Calculated properties

Mo3NbSe4Te4 (space group P3m1); RPBE (remark: doubtful); N(E) within ~0.4 eV of EF: 0.281 states/eV per atom
MgS4SeZn4 (space group R3m), biaxially strained by +1.5% in the (10-10) plane, cell otherwise fixed; GGA-PBEsol; electron effective mass: 0.16 m_0
I4NbS2Se2Ta, sheet, uniaxially strained in-plane by +3%, normal to a shortest lattice vector; GGA-PBEsol; lattice constant a: 7.244 Å; b-axis length: 11.74 Å; avg. NN distance rNN: 2.543 Å; distance between the outermost atomic planes: 4.359 Å; shortest Nb–X distance (X in the first shell): 2.476 Å; maximum distance from Nb to its first-shell neighbors: 2.977 Å
titanium oxide (TiO2) (space group P3_221), +2.4% isotropic strain within the (0001) plane; GGA-PBEsol; calculated electronic band gap: 3.25 eV [experiment: unstrained TiO2 (anatase, I41/amd): band gap 3.3 eV (approximate value)]
L12 Pt3Fe (space group Pm-3m); EAM (force field) (remark: not the ground state); Hill shear modulus: 78.42 GPa; aggregate Young's modulus Y (VRH): 214.8 GPa; elastic constant C11: 346.4 GPa; elastic constant C12: 239.4 GPa; elastic constant C44: 101.3 GPa; Poisson's ratio (Hill): 0.370
Mo2STe7W2, sheet, under an in-plane biaxial strain of +0.75%; PBE+D3(BJ); N(E) within ~0.2 eV of EF: 0.300 states/eV per atom; elastic strain energy: 1.225 meV atom⁻¹; average in-plane stress (tensile positive): 1.518 N/m
gallium aluminum oxide (Ga3AlO6) (space group Cm), [100]–[010] shear strain: +3%; GGA-PBE; avg. NN distance rNN: 1.877 Å; shortest Al–X distance (X in the first shell): 1.888 Å; maximum distance from Al to its first-shell neighbors: 2.057 Å
lanthanum manganese titanium oxide (La2MnTiO6) (space group Fm-3m); GGA-PBEsol; lowest zone-centre optic mode frequency (negative when imaginary): -142.7 cm-1
O5PbSe2 (space group P2_1/c), [010] axis strained uniaxially by -1%; r²SCAN+rVV10; harmonic average of the effective mass of holes over crystal directions: 1.520 m_0
lanthanum scandium oxide (La3ScO6) (space group R-3); vdW-DF-cx (remark: doubtful: it includes the strain energy of another functional's geometry); formation energy: -3.64 eV atom⁻¹
Ga4SnO8 (space group C2/m), +4.5% biaxial strain in the (100) plane; GGA-PBE; lattice constant a: 11.96 Å; b-axis length: 3.279 Å; unit-cell parameter c: 10.16 Å; density ρ: 5.368 g cm⁻³; avg. NN distance rNN: 1.947 Å; shortest O–X distance (X in the first shell): 1.894 Å
molybdenum tungsten sulfide (MoW3S8) (space group R3m), -1.5% isotropic strain within the (0001) plane; GFN1-xTB (tight binding); V/N: 16.6 Å3/atom
potassium tantalum niobium oxide (K2TaNbO6) (space group Fm-3m); GW (G₀W₀@PBEsol); calculated lowest direct bandgap: 2.744 eV
Hf2ZrCN2 (space group C2), C2 order; PET-OMat-S (machine-learned potential); Hill shear modulus: 151.6 GPa; aggregate Young's modulus Y (VRH): 375.4 GPa; maximum zone-centre phonon frequency ω_max of the modelled cell: 617.4 cm-1; configurational energy (Imm2 ordering taken as zero): -0.612 meV atom⁻¹
gallium telluride (GaTe) (space group R3m); PBE+D3(BJ) (remark: without LO-TO splitting); ω_max(Γ): 281 cm-1 [experiment: GaTe (monoclinic layered, C2/m): highest zone-centre phonon 283 cm⁻¹ (single crystal, 300 K, micro-Raman)]
zinc sulfide (ZnS) (space group P3m1), [0001] axis strained uniaxially by -1.2%; Stillinger-Weber (force field); elastic strain energy: 0.611 meV atom⁻¹; axial stress under uniaxial loading (tensile positive): -0.704 GPa
scandium telluride (ScTe) (space group P6_3/mmc), [0001] axis strained uniaxially by +1%; GGA-PBEsol; elastic strain energy: 0.327 meV atom⁻¹; axial stress under uniaxial loading (tensile positive): 0.523 GPa
Ru-Ni-Cu compound RuNi2Cu2 (space group C2/m), +1.5% isotropic strain within the (100) plane; GGA-PBEsol; N(E) within ~0.2 eV of EF: 1.142 states/eV per atom; degree of spin polarisation around EF: -19.40 %; max. atomic spin moment ms: 0.933 Bohr magnetons; elastic strain energy: 3.601 meV atom⁻¹; average in-plane normal stress (+ tensile, − compressive): 3.330 GPa
scheelite LaNbO4; PET-MAD-S 1.6+D3(BJ) (machine-learned potential); lowest zone-centre optic mode frequency (negative when imaginary): 76.17 cm-1
Mo4Se7Te (space group Cm), [001] axis strained uniaxially by -1%; rev-vdW-DF2; harmonic average of the effective mass of holes over crystal directions: 1.154 m_0; elastic strain energy: 1.109 meV atom⁻¹; axial stress under uniaxial loading (tensile positive): -1.608 GPa
SeTeZn2 (space group P3m1), +2% isotropic strain within the (10-10) plane; GLLB-SC; electron effective mass: 0.10 m_0
hafnium zirconium sulfide (HfZrS4), sheet, under an in-plane biaxial strain of +1.5%; PBE0@PBE; calculated electronic band gap: 3.11 eV
C2K2MgO6 (space group R-3m); HSE06 hybrid DFT; calculated lowest direct bandgap: 6.070 eV
SiGeO4 (space group P21/c), +2.25% biaxial strain in the (001) plane; GGA-PBE; calculated lowest direct bandgap: 2.380 eV